Simulation summary

formula & space group & system & method & remark & result & experiment \\
\hline
HfZrSnGeO$_8$ & I$\bar{4}$ & - & DFT (PBE) & - & CBM effective mass 0.57 m_e & - \\
FePt$_2$Ni$_9$ & Cmmm & +3% biaxial strain parallel to (001) & EAM (force field) & - & volume 11 Å³ per atom & - \\
Zn2Cl3Br & P-6m2 & - & DFT (PBE) & doubtful & m$_h$* (harmonic average over directions) 2.609 m_e & - \\
MgZnO2 & R-3m & -2% uniaxial strain along [0001] & DFT (PBEsol) & - & a 3.022 Å; c lattice constant 14.33 Å; ρ$_{calc}$ 5.350 g/cc; average nearest-neighbor distance 2.105 Å; shortest bond length from O to its first coordination sphere 2.096 Å; longest O–X distance (X = first-shell neighbor) 2.133 Å & - \\
Sn$_3$SSe$_5$ & P3m1 & - & optB88-vdW & without LO-TO splitting & ω$_{max}$(Γ) 285 cm-1 & - \\
Mg$_3$ZnO$_4$ & C2/m & +1% biaxial strain parallel to (001) & PET-OMat-S (machine-learned potential) & without LO-TO splitting & ω$_{max}$(Γ) 531 cm-1 & - \\
MnFeCoNi & Pmmm & on the lattice of MnFePtNi & DFT (PBE) & - & theoretical E$_{gap}$ 0.0 eV & - \\
wurtzite ZnTe & P63mc & - & LDA+SOC & - & theoretical E$_{gap}$ 0.5 eV & ZnTe (P63mc): band gap 2.3 eV (nanostructure, micro-photoluminescence of single nanowires at room temperature) \\
TaWN$_2$ & P3m1 & -1.6% biaxial strain parallel to (0001) & DFT (PBEsol) & - & average DOS within approximately ±0.2 eV of the Fermi level 0.629 states/eV per atom; strain-induced change in total energy 6.340 meV/atom; mean in-plane stress σ$_∥$ (positive = tensile) -5.306 GPa & - \\
Mo$_4$SSe$_7$ & Pm & uniaxial strain ε = -1% along [100] & rVV10 & - & volume 21 Å³ per atom & - \\
VNb2MoSi8 & P4/mmm & - & DFT-LDA & - & average DOS within approximately ±0.4 eV of the Fermi level 0.310 states/eV per atom & - \\
rock-salt ZrO & Fm-3m & - & r2SCAN meta-GGA & - & theoretical E$_{gap}$ 0.0 eV & - \\